First-principles data

In experiments on CdF2 (Fm-3m), the volume is 13.03 Å³/atom (diffraction). TM predicts that CdF2 (cadmium difluoride) (space group Pnma) has a volume of 12.0 A^3/atom. Experimentally, unstrained SrO (Fm-3m) has a volume of 17.19 Å³/atom (298 K, diffraction). GGA-PBEsol predicts that rocksalt strontium monoxide (space group Fm-3m) (-2.4% uniaxial strain along [111]) has a volume of 16.7 A^3/atom.